DFT results

tetragonal MnAl$_3$ in P4$_2$/mnm, biaxially strained by -0.8% in the (001) plane | MN15-L | net magnetic moment: 0.28 μB per atom
Ga in R-3m, -0.75% biaxial strain in the (0001) plane | LDA | calculated band gap: 0.00 eV [experimental value: unstrained Ga (Cmce): band gap = 0 eV (a metal, no gap)]
monoclinic C$_{10}$H$_8$N$_2$S$_2$ in P2$_1$/c, at a pressure of 2 GPa | rVV10 | volume: 9.5 Å³ per atom [experimental value: C10H8N2S2 (P21/c) at ambient pressure: volume = 10.94 Å³/atom (153 K, diffraction)]
monoclinic SnS$_2$ in P2$_1$/c | r²SCAN+rVV10 | volume: 29.7 Å³ per atom
trigonal HfZrFe$_4$ in P-3m1 | PBEsol | elastic constant C13: 112.3 GPa | elastic constant C33: 314.6 GPa | elastic constant C44: 72.47 GPa | largest spin moment on one atom: 1.677 μB | Poisson's ratio (Hill average): 0.298 | longitudinal speed of sound in a polycrystal: 5.237 km/s
orthorhombic MoP$_2$ in Cmc2$_1$, at a pressure of 9 GPa | r²SCAN | lattice constant a: 3.109 Å | lattice constant b: 11.07 Å | lattice constant c: 4.918 Å | density: 6.198 g/cm³ | mean distance to the nearest neighbour: 2.241 Å | shortest distance from Mo to its first shell of neighbours: 2.453 Å [experimental value: MoP2 (Cmc21): a = 3.145, b = 11.184, c = 4.984 Å (X-ray powder diffraction, on the paper's own axes)]
tetragonal AgCu$_2$PS$_4$ in I-42m | N12 | formation energy: -0.22 eV per atom
monoclinic Pb$_3$SnTe$_4$ in C2/m, biaxially strained by +1% in the (001) plane | r²SCAN | longest distance from Te to its first shell of neighbours: 3.294 Å | strain normal to the (001) plane: -0.632 %
Sr2LaMn2O7 in I4mm, no spin | SOGGA11 (remark: doubtful: it includes the strain energy of another functional's geometry) | energy relative to the ferromagnetic start: 911.4 meV per Mn atom
tetragonal TiAg$_5$ in P4/mmm | WC | calculated band gap: 0.00 eV
Pt3Co3Ni4 in P3m1 | PBEsol | formation energy: 0.06 eV per atom
tetragonal Pt$_4$CoCuAl$_6$ in I4/mmm | PBEsol | volume: 13.6 Å³ per atom